{"compound": "monoclinic As₂Te₃", "system": "vanadium incorporated on the tellurium sublattice (site 1 of 3), with 5.56% vanadium", "method": "rVV10", "length of lattice vector a [Å]": 13.51, "b-axis lattice constant [Å]": 4.149, "c [Å]": 10.60, "avg. dopant–NN distance (3 neighbors) [Å]": 2.705, "lattice volume change on a per-atom basis [%]": -3.772}
{"compound": "zinc-blende InP", "space_group": "F-43m", "system": "Te substituting for In, 1 in 16", "method": "r2SCAN", "length of lattice vector a [Å]": 5.942, "avg. dopant–NN distance (4 neighbors) [Å]": 2.744, "lattice volume change on a per-atom basis [%]": 1.820}
{"compound": "α-O₃W", "space_group": "P4/nmm", "observed": "a = 5.25, c = 3.915 Å (α (tetragonal), phase stable 720 to 900 C)", "method": "r2SCAN", "length of lattice vector a [Å]": 5.327, "c [Å]": 3.951}
{"compound": "tetragonal B₂Mn₂Zr", "space_group": "I4/mmm", "method": "r2SCAN", "length of lattice vector a [Å]": 3.445, "c [Å]": 9.232}
{"compound": "tetragonal CuTiW", "space_group": "P4/nmm", "method": "r2SCAN", "length of lattice vector a [Å]": 3.146, "c [Å]": 8.835, "ρ_calc [g/cm^3]": 11.21, "avg. NN distance rNN [Å]": 2.630, "mean bond length at the W site for 14-fold coordination [Å]": 2.896}
{"compound": "La₂O₇Ti₂", "system": "film, in (110) orientation,, roughly 12 angstroms thick, using the ordered phase's crystallographic axes", "method": "PBEsol", "length of lattice vector a [Å]": 5.142, "b-axis lattice constant [Å]": 6.047, "avg. NN distance rNN [Å]": 1.906, "distance between the outermost atomic planes [Å]": 10.27}
{"compound": "monoclinic Al₃Ga₂O₈", "space_group": "C2/m", "method": "r2SCAN", "length of lattice vector a [Å]": 9.745, "b-axis lattice constant [Å]": 5.712, "c [Å]": 4.898, "ρ_calc [g/cm^3]": 4.569, "avg. NN distance rNN [Å]": 1.859, "interaxial angle β in the conventional cell [°]": 111.7}
{"compound": "rhombohedral Mo₆S₈Sr", "space_group": "R3̄", "observed": "a = 9.204, c = 11.539 Å (diffraction)", "method": "r2SCAN", "remark": "doubtful: the cell's symmetry or starting geometry may have kept it from a lower structure", "length of lattice vector a [Å]": 9.290, "c [Å]": 11.62}
{"compound": "hexagonal In₂IrMg₄Ni", "space_group": "P6̄m2", "system": "aluminum incorporated on the magnesium sublattice (next to 3 In, 3 Ir, 4 Mg and 1 Ni), with 6.25% aluminum", "method": "r2SCAN", "length of lattice vector a [Å]": 4.549, "c [Å]": 8.353, "avg. dopant–NN distance (11 neighbors) [Å]": 2.849, "lattice volume change on a per-atom basis [%]": -0.773}
{"compound": "kesterite Cu2ZnGeS4", "space_group": "I-4", "system": "Pd substituting for Zn, 1 in 5", "method": "r2SCAN", "length of lattice vector a [Å]": 5.287, "c [Å]": 10.63, "avg. dopant–NN distance (4 neighbors) [Å]": 2.383, "lattice volume change on a per-atom basis [%]": 0.255}
{"compound": "rhombohedral LaO₃Y", "space_group": "R3̄", "method": "HSE06", "length of lattice vector a [Å]": 5.962, "c [Å]": 15.52, "ρ_calc [g/cm^3]": 5.752, "avg. NN distance rNN [Å]": 2.274, "shortest nearest-neighbor distance [Å]": 2.253}
{"compound": "Ti2BrI5", "space_group": "Amm2", "system": "S substituting for I (site 2 of 3), 1 in 20", "method": "r2SCAN+D3(BJ)", "remark": "doubtful: the cells may differ in a second way, such as a distortion that only some of them made, so their differences needn't come from the stated change", "length of lattice vector a [Å]": 6.407, "lattice volume change on a per-atom basis [%]": -2.685}
{"compound": "monoclinic AgAu₆In₂Sb", "space_group": "Cm", "system": "tin incorporated on the indium sublattice (10-fold site), 1-in-6 replacement", "method": "r2SCAN", "length of lattice vector a [Å]": 13.90, "b-axis lattice constant [Å]": 4.664, "c [Å]": 7.856, "avg. dopant–NN distance (10 neighbors) [Å]": 3.059, "lattice volume change on a per-atom basis [%]": 0.346}
{"compound": "orthorhombic B₄Co₅La₂", "space_group": "Fmmm", "system": "ruthenium incorporated on the cobalt sublattice (site 1 of 3), 1-in-15 replacement", "method": "r2SCAN", "length of lattice vector a [Å]": 5.164, "b-axis lattice constant [Å]": 9.716, "c [Å]": 10.63, "avg. dopant–NN distance (4 neighbors) [Å]": 2.165, "lattice volume change on a per-atom basis [%]": 1.365}
{"compound": "rhombohedral NbTe₈Zr₃", "space_group": "R3̄m", "method": "r2SCAN+D3(BJ)", "length of lattice vector a [Å]": 7.776, "c [Å]": 21.03, "ρ_calc [g/cm^3]": 6.275, "avg. NN distance rNN [Å]": 2.857, "average interlayer distance d [Å]": 7.011}
{"compound": "rhombohedral Hg₃MgSeTe₃", "space_group": "R3m", "system": "sulfur incorporated on the tellurium sublattice (next to 1 Hg and 3 Mg), 1-in-12 replacement", "method": "r2SCAN", "length of lattice vector a [Å]": 4.538, "c [Å]": 44.16, "avg. dopant–NN distance (4 neighbors) [Å]": 2.557, "lattice volume change on a per-atom basis [%]": -2.233}